When H4CoO2Cl2 (C2/m) is measured, the saturation moment per atom is 0.3333 μB (in a saturating field, 4 K, magnetization). According to PBE, H4CoO2Cl2 [C2/m] has a magnetization M of 0.33 Bohr magnetons per atom. According to PET-OMat-S (machine-learned potential), orthorhombic SnCuAg2 [Pmm2] (+1% [001] uniaxial strain) has a total energy per atom referenced to zero strain of 0.248 meV atom⁻¹ and a uniaxial normal stress (compression negative) of 0.385 GPa.